Computed values

* La2GaGe3 (C2, monoclinic): DFT-PBEsol density of states within about 0.4 eV of the Fermi level 0.445 states/eV per atom, highest zone-centre vibration of the computed cell 251.9 cm⁻¹
* Al2GeTe (I-42d, tetragonal), +2.25% shear strain between [100] and [001]: DFT-HSE06 calculated smallest direct gap 1.591 eV
* Mg4Sc4CoNi (Cmmm, orthorhombic): MACE-MPA-0 (machine-learned potential) energy of formation -0.2 eV per atom
* HgCd3O4 (Pmmm, orthorhombic), +3% uniaxial strain along [010]: BEEF-vdW lowest optical phonon at the zone centre (negative if imaginary) 70.62 cm⁻¹
* OsGaOCl4 (C2/m): r²SCAN+rVV10 calculated band gap 0.0 eV
* Al4Se3S3 (Cm, monoclinic): PET-MAD-S 1.6+D3(BJ) (machine-learned potential) bulk modulus 41 GPa
* Fe2Co3Pd (P4mm, tetragonal), on the lattice of Fe2Co3Ni: DFT-PBEsol (remark: without LO-TO splitting) top optical phonon 345 cm⁻¹
* CaYSeS (R3m), +3.6% shear strain between [0001] and [1-100]: MACE-MPA-0 (machine-learned potential) lowest optical phonon at the zone centre (negative if imaginary) 123.5 cm⁻¹
* MgZn2AsClI2 (Pm): GLLB-SC mean electron mass 0.26 electron masses
* VAs (I4_1md, tetragonal): DFT-r2SCAN density 6.991 g/cm³, mean distance to the nearest neighbour 2.481 Å, lattice constant a 3.289 Å, lattice constant c 11.06 Å, mean distance from the As site to its 6 nearest neighbours 2.491 Å [experiment: VAs (Pnma): density 6.28 g/cm³]
* Al3GaN4 (P-43m, cubic): RPA@r²SCAN energy of formation -1.4 eV per atom
* CdZn3S3Te (P3m1): DD-r²SCANH calculated band gap 1.6 eV
* cubic ScN, +1.5% uniaxial strain along [111]: DFT-r2SCAN energy relative to the unstrained cell 3.364 meV/atom, uniaxial stress, positive in tension 6.335 GPa
* InAl4N5 (I-4m2): r²SCAN+D3(BJ) volume 11 Å³ per atom
* Ga2Al3P2As3 (R3m, rhombohedral): PET-MAD-S 1.6 (machine-learned potential) shear modulus (Hill average) 42.98 GPa, Young's modulus (Hill average) 107.3 GPa, elastic constant C11 136.2 GPa, elastic constant C12 42.51 GPa, elastic constant C13 33.98 GPa, elastic constant C33 147.1 GPa
* SrPdP (I4_1md, tetragonal), -1.5% uniaxial strain along [100], other dimensions held: DFT-r2SCAN mean distance to the nearest neighbour 2.666 Å, shortest distance from Sr to its first shell of neighbours 3.173 Å, longest distance from Sr to its first shell of neighbours 3.221 Å
* MgCdHg2Se4 (I-42m), +1.6% uniaxial strain along [100], other dimensions held: PBE0 lowest optical phonon at the zone centre (negative if imaginary) 26.69 cm⁻¹
* La2Co3Ge (R-3m, rhombohedral): DFT-r2SCAN (remark: without LO-TO splitting) top optical phonon 248 cm⁻¹
* NbPd2Cu (P4/mmm, tetragonal): DFT-HSE06 energy of formation -0.1 eV per atom
* Mg2BeSTe2 (Imm2, orthorhombic): WC calculated band gap 1.6 eV
* BaAuAgSnGe (C2, monoclinic): DFT-HSE06 volume 25 Å³ per atom
* In3Ga3Sb2P4 (Cm), -0.8% biaxial strain in the (001) plane: CHGNet 0.3.0+D3(BJ) (machine-learned potential) energy relative to the unstrained cell 0.375 meV/atom, mean in-plane stress, positive in tension -0.346 GPa
* Ba2AgO3 (Immm): DFT (LDA) (remark: without LO-TO splitting) top optical phonon 533 cm⁻¹
* CoCrF6 (R-3, rhombohedral): DFT-PBEsol (remark: not the ground state) lowest optical phonon at the zone centre (negative if imaginary) 117.4 cm⁻¹
* Ti3PtN (Pm-3m, cubic): DFT-PBEsol lowest optical phonon at the zone centre (negative if imaginary) 115.9 cm⁻¹
* Co4NiPtGa6 (I4/mmm, tetragonal), at 15 GPa: DFT (LDA) density of states within about 0.4 eV of the Fermi level 0.416 states/eV per atom
* InLaPt4 (F-43m, cubic): WC density of states within about 0.2 eV of the Fermi level 0.476 states/eV per atom
* tiemannite (HgSe), +2% biaxial strain in the (110) plane: PBEsol+D3 volume 28 Å³ per atom [experiment: unstrained HgSe (F-43m): volume 28.15 Å³/atom (diffraction)]
* WTaRuNi (Pmmm, orthorhombic), on the lattice of WMoRuNi: DFT-PBEsol net moment 0.0 μB per atom
* SrIrPdGa2 (I-4m2, tetragonal): DFT-HSE06 (remark: doubtful: it includes the strain energy of another functional's geometry) energy of formation -0.7 eV per atom
* AgIn2 (Fm-3m, cubic), on the lattice of CuIn2: DFT-HSE06 density of states within about 0.2 eV of the Fermi level 0.274 states/eV per atom, mean Fermi velocity 15.46 10⁵ m/s
* La2Rh4Zn5In (Cmmm, orthorhombic): SG4 (remark: doubtful: it includes the strain energy of another functional's geometry) energy of mixing from LaRh2Zn3 and LaRh2In3 in the P6/mmm structure 5.270 meV/atom